When unstrained TiSr2O4 (I4/mmm) is measured, the highest zone-centre phonon is 578 cm⁻¹ (powder, Raman). DFT (PBEsol) gives Ruddlesden-Popper TiSr2O4 (+1% biaxial strain in the (110) plane) (remark: without LO-TO splitting) a highest phonon wavenumber at q = 0 (without LO–TO splitting) of 549 cm⁻¹.